First-principles data

* gamma-CsPbI3 (space group Pnma): PET-OMat-S (machine-learned potential) ΔHf -1.18 eV/atom [experiment: formation enthalpy = -538.9 kJ/mol (solution calorimetry in DMSO)]